rev-vdW-DF2 predicts that molybdenum(V) chloride (P-1) (remark: has imaginary modes; open d shells are described poorly without a U) has a volume of 25 Å³ per atom. As measured, MoCl5 (C2/m) has a volume of 25.90 Å³/atom (diffraction). ωB97M-V/C-PCM//B3LYP-D4 gives the aqueous cleavage of the Si-O bond of Si(OSi(OH)3)2F-OSi(OH)3 (a cluster model of SiO2) by water (helped by H3PO4) (3 further explicit waters, etchant at 1 mol/L, associative path) (remark: this method missed its lab check; the change with temperature is unreliable) a log10 of the Eyring rate per bond in s⁻¹ (80 °C, 1 mol/L of etchant) of 0.4 and a log10 of the Eyring rate per bond in s⁻¹ (160 °C, 1 mol/L of etchant) of 0.3. HSE06 on r2SCAN+rVV10 geometries gives polar orthorhombic (Pca21) HfO2 with La on 6.25% of the cation sites and compensating vacancies on 1.56% of the O sites, with the dopants filling adjacent cation planes in turn, normal to the polar phase's c axis (stress-free, Hf30La2O63 cell, uniform polarization reversal through the tetragonal structure) (remark: the tetragonal structure is distorted) a calculated band gap (at the transition state) of 5.4 eV. DFT (PBEsol) predicts that one Co adatom on pseudomorphic 2 ML Co/Cu(111) (remark: not checked against measurements; the added element's arrangement is assumed) has a hopping diffusion barrier in the easiest direction of 0.163 eV. LAK on r2SCAN geometries predicts that a Zn atom (bonded to 5 O; 3.92 Å from the defect) at an O vacancy (charge +2; the missing O was bonded to 1 In and 3 Zn; nearest metals Zn at 2.0 Å, Zn at 2.0 Å, Zn at 2.3 Å, In at 2.7 Å and In at 3.3 Å) in amorphous In-Zn oxide (In:Zn = 2:1) (remark: such values missed their lab check; a learned potential made the glass) has a quadrupole coupling C_Q of ⁶⁷Zn of 8.2 MHz. rev-vdW-DF2 gives H2* dissociation to 2 H* on Ru(0001) pre-covered with 5.9 I atoms/nm² (surface cell area 1.02 nm²) (remark: this method missed its lab check on clean surfaces' barriers) an activation barrier from the adsorbed reactant of 0.08 eV, a reverse activation barrier from the separately adsorbed products of 0.31 eV, an energy of the transition state relative to the gas-phase reactant of -0.42 eV and an energy of the transition state less that on the clean surface, both relative to the gas of 0.07 eV. r2SCAN-D4//ωB97X-D3(BJ) gives the gas-phase dissociative ionization e⁻ + AlCl3(py) → AlCl3⁺ + pyridine + 2 e⁻ (py: pyridine) (remark: not checked against measurements) a thermochemical threshold energy at 0 K of 12.89 eV. RPBE gives P at the Σ5 (210)[001] symmetric tilt grain boundary in fcc Rh (one solute atom per 0.81 nm²) (remark: only its sign in r2SCAN was checked against measurements) a Rice-Wang change in the work of separation per solute atom (negative if embrittling) (solute at its most stable site on either fracture surface) of -0.59 eV. r2SCAN+rVV10 predicts that an O atom (in O2; bonded to O, and to C of the surface) of reacted O2 (turned into CH3O2 (with CH3 from the slab, on Si)) on low-cristobalite SiO2(101) with surface Si–CH3 species at an areal density of 4.9 nm⁻² (surface concentration Γ = 0.61 nm⁻²) (remark: other products may be lower) has a bond length O-O of 1.47 Å, a bond length O-C (to the surface) of 1.41 Å and a height above the adsorbate-free surface's top heavy atom of 0.1 Å. LDA on r2SCAN+rVV10 geometries predicts that an antipolar Pbca ZrO2 (100) slab in vacuum (6 cation layers) (indexing cell 10.1 Å × 5.3 Å × 5.1 Å, O-to-NH substitution density of 2 per 27 Å² per side) (remark: not checked against measurements; sensitive to the arrangement of H) has a magnitude of the difference between its faces' vacuum levels of 0.00 eV. r2SCAN meta-GGA predicts that C_O-F_O in ordered Hf0.5Zr0.5O2 (Pc) (polar orthorhombic phase, Hf and Zr in alternate (001) planes, charge -3, on the O site with 2 Hf at 2.12 to 2.24 Å and 2 Zr at 2.15 to 2.26 Å and the O site with 2 Hf at 2.04 to 2.13 Å and 1 Zr at 2.17 Å, atom: F with 2 Hf at 2.13 to 2.43 Å, 1 Zr at 2.14 Å and 6 O at 2.41 to 2.73 Å, part of the defect) has a Bader charge of F (ground state) of -0.80 e. r2SCAN+rVV10 gives a free-standing (111) film of 8 cation layers cut from monoclinic (P21/c) HfO2 (in-plane lattice relaxed, with areas as cut, bare) (remark: not checked against measurements) a surface energy (mean of both faces) of 1.7 J/m², an energy relative to the bulk monoclinic (P21/c) phase of 320.8 meV per cation and a magnitude of the difference between its faces' vacuum levels of 0.00 eV. HSE06 on r2SCAN geometries gives a Zn atom (neighbours O at 1.90, 1.91 and 1.98 Å; nearest metal Zn at 2.86 Å; 2.0 Å from the defect) at an O vacancy (charge +1; the missing O was bonded to 4 Zn; nearest metals Zn at 1.8 Å, Zn at 1.9 Å, Zn at 2.0 Å, Zn at 2.3 Å and Ga at 3.5 Å) in amorphous mixed oxide of indium, gallium and zinc in the atomic proportions 1:1:4 (remark: not checked against measurements; a learned potential made the glass; the isotropic part lacks core polarization; this form is never the stable one in HSE06) an isotropic ⁶⁷Zn hyperfine coupling of 33.1 MHz, a principal ⁶⁷Zn hyperfine value (smallest in size) of 26.3 MHz, a principal ⁶⁷Zn hyperfine value (middle in size) of 27.7 MHz and a principal ⁶⁷Zn hyperfine value (largest in size) of 45.5 MHz. RPBE ΔSCF on r2SCAN+rVV10 geometries gives a surface Mo atom (bonded to H and 10 Mo, and to Si of the adsorbate; level with the adsorbate-free surface's top heavy atom) beside reacted Si(nPr)(OMe)3 (split into C5H13O2Si (on Mo) and CH3O (on Mo)) on adsorbate-free Mo(110) (surface concentration Γ = 0.65 nm⁻²) (remark: its lab check passed, but had no case like this; other products may be lower) a core-level Mo 3d5/2 binding energy (from the Fermi level, calibrated to one measured line) of 227.62 eV and a core-level Mo 3d5/2 binding-energy shift (relative to the substrate's own line) of -0.28 eV. HSE06 on r2SCAN+rVV10 geometries gives HfO2 (polar orthorhombic, Pca2_1) with Zr on 25% of cation sites, dopants filling adjacent cation planes in turn, the planes perpendicular to the orthorhombic c axis of the polar phase (homogeneous switching, Pca2_1 → Pbcm → Pca2_1 with O crossing the cation planes, stress-free Hf24Zr8O64 cell) (remark: not checked against measurements) a switching barrier of 191.1 meV per formula unit. CCSD(T)//ωB97X-D3(BJ) gives the gas-phase dissociation InH2(NEt2) → InH2 + NEt2 (remark: not checked against measurements) a bond dissociation energy at 0 K of 2.79 eV. collision-limit rate theory on ωB97M-V//ωB97X-D3(BJ) gives the gas-phase ligand exchange Al(CH3CH(CH3)O)(CH3)2 + AlH3 → AlH(CH3)2 + AlH2(CH3CH(CH3)O) (remark: not checked against measurements; no saddle was found, and the real rate may be far lower; the pair may be trapped as a complex) a log10 of an upper bound on the reaction probability per collision (100 °C, high-pressure limit) of -0.2, a log10 of an upper bound on the reaction probability per collision (200 °C, high-pressure limit) of -0.1, a log10 of an upper bound on the reaction probability per collision (300 °C, high-pressure limit) of -0.1 and a log10 of an upper bound on the reaction probability per collision (400 °C, high-pressure limit) of -0.1. r2SCAN meta-GGA gives a Ga atom (bonded to 5 O; 3.82 Å from the defect) at an O vacancy holding two H (charge 0; as two H on metals; the missing O was bonded to 3 In; nearest metals In at 2.0 Å, In at 2.2 Å, In at 2.5 Å, Zn at 2.6 Å and In at 3.6 Å) in amorphous mixed oxide of indium, gallium and zinc in the atomic proportions 3:1:1 (remark: not checked against measurements; a learned potential made the glass; with the core hole its sign may differ) an initial-state Ga 1s binding-energy shift (relative to its element's mean in the defect-free film) of -0.23 eV and an initial-state Ga 1s binding-energy shift (relative to the same atom without the defect) of 0.01 eV. r2SCAN ΔSCF on HSE06 geometries predicts that an O atom (bonded to 3 Hf at 2.06 to 2.24 Å; 1.9 Å into the amorphous HfO2 from the interface) in a stack of amorphous HfO2 on amorphous InGaZnO4 (remark: atoms' shifts narrowly missed their lab check; one small model of the interface; the band offset between the layers probably has the wrong sign) has a core-level O 1s binding-energy shift (relative to the mean line inside the amorphous InGaZnO4) of -0.40 eV. r2SCAN meta-GGA predicts that rock-salt GaN doped with 37.5 at.% Sc (cation basis) (stress-free, Ga30Sc18N48 SQS supercell, one configuration) (remark: the same calculation in r2SCAN+rVV10 missed its lab check) has an energy relative to the wurtzite phase of 352.5 meV per formula unit. HSE06+rVV10 on r2SCAN+rVV10 geometries gives one Hf atom on free-standing pristine monolayer 1H-MoS2 (remark: not checked against measurements; assumes that the spin changes freely; a lower state that displaces an atom of the sheet isn't counted) a barrier to pass through the sheet from its deepest site of 2.29 eV. ωB97M(2)//PBE0-D3(BJ) gives the gas-phase reaction SnH3(OiPr) → SnH4 + Me2CO (remark: not checked against measurements) an activation enthalpy at 298 K (one step) of 209.3 kJ/mol. DFT (PBEsol) gives cluster of 4 Cu atoms on Si(110) terminated by a single H on each top Si atom (non-reacted adsorption configuration) (remark: the same calculation in r2SCAN+rVV10 missed its lab check; rests on an intact structure that is metastable against reacting with the surface) an energy of the heaped or upright form less the flat-lying form of -0.41 eV. r2SCAN on r2SCAN+rVV10 geometries gives a surface O atom (bonded to 2 Al, and to O of the adsorbate; 3.3 Å below the adsorbate-free surface's top heavy atom) beside adsorbed atomic O on amorphous Al2O3 with 7.2 OH per nm² (coverage 0.90 per nm²) (remark: one small patch, and a learned potential made the glass; the surface is metastable, as it has a lower form; at best metastable, as a reacted form is lower; a bond of the surface opens) a Bader charge of O (ground state) of -0.95 e. r2SCAN+rVV10 predicts that the etch step (*N)2(*NH)GeF + H2O(g) → (*N)2GeF(OH)···*NH2 (H2O adding across the Ge-N back bond (to *NH); Ge in place of the reacting Si atom) on β-Si3N4(0001) with 6.0 NH2 and 6.0 NH per nm² (1.50 nm² cell) has a highest occupied level of the slab (before the step, relative to vacuum) of -4.49 eV, a lowest unoccupied level of the slab (before the step, relative to vacuum) of -0.59 eV and a change in the cell's outward dipole (at the transition state, from the surface before the step) of -0.07 e Å. ωB97M-V//ωB97X-D3(BJ) predicts that the gas-phase ligand exchange RuCp2 + AlH3 → RuHCp + AlH2Cp (remark: not checked against measurements; one step's saddle wasn't found in DFT) has a transition-state enthalpy at 298 K (relative to the separated reactants, singlet path, step 1 of 2) of 73.3 kJ/mol. PBE0-D3(BJ)//ωB97X-D3(BJ) gives the gas-phase DI channel e⁻ + MnI(CO) → 2e⁻ + Mn(CO)⁺ + I (remark: not checked against measurements) a thermochemical threshold energy at 0 K of 9.87 eV. r2SCAN with HSE06 band edges gives a Co_B center in zinc-blende boron monophosphide (F-43m) (best-case growth conditions for incorporation, μ_Co = -0.38 eV and μ_B = -0.31 eV with the elemental standard states as zero) (remark: not checked against measurements) a formation energy with Fermi level at valence band top (charge +2) of 2.15 eV, a formation energy with Fermi level at valence band top (charge +1) of 2.13 eV, a formation energy with Fermi level at valence band top (charge 0) of 2.87 eV, a formation energy with Fermi level at valence band top (charge -1) of 4.25 eV, a formation energy with Fermi level at valence band top (charge -2) of 6.70 eV and a formation energy with Fermi level in mid gap of 2.87 eV. r2SCAN+rVV10 gives one H2 molecule in vitreous TiSi2O6 (guest in the most stable position of one cell, its centre 2.41 Å from the nearest atom of the empty glass, nearest guest–host pair H–O at 2.29 Å) (remark: not checked against measurements; a learned potential made the glass) a solution energy (from the free gas, negative if bound) of -0.19 eV and a zero-point correction to the solution energy of 0.12 eV. ωB97M-V//ωB97X-D3(BJ) gives the gas-phase ion-pair formation e⁻ + SiH3(NHMe) → SiH3⁻ + NHMe⁺ (rearranged) + e⁻ (remark: not checked against measurements) a thermochemical threshold energy at 0 K of 8.60 eV. LAK on r2SCAN geometries predicts that an O atom (neighbours Zn at 1.87 Å (which has 3 O), Zn at 2.02 Å (4 O), In at 2.13 Å (6 O); 2.38 Å from the defect) with the most spin in its sphere at interstitial H (charge 0; as H on metal; nearest metals Zn at 1.7 Å, Zn at 1.8 Å, Ga at 2.6 Å, Ga at 3.3 Å and Zn at 3.3 Å) in low-density amorphous structure of InGaZnO4 at 5.53 grams per cubic centimetre (remark: a learned potential made the glass; this form is never the stable one in HSE06) has a net s spin on the atom (in its PAW sphere) of 0.008 electrons and a net p spin on the atom (in its PAW sphere) of 0.270 electrons. transition-state theory on RPBE//r2SCAN+rVV10 gives the etch step (*Ge)3GeH + NH3(g) → (*Ge)2GeH(NH2) + *GeH (NH3 breaking the Ge-Ge back bond) on Ge(111), with one H on each top Ge atom (1.25 nm² cell) (remark: r2SCAN+rVV10 missed its lab check on barriers) a log10 of the rate of crossing the barrier in s⁻¹ (from the gas at 1 Torr, per free site, 25 °C) of -37.2, a log10 of the rate of crossing the barrier in s⁻¹ (from the gas at 1 Torr, per free site, 250 °C) of -20.1 and a log10 of the rate of crossing the barrier in s⁻¹ (from the gas at 1 Torr, per free site, 600 °C) of -10.9.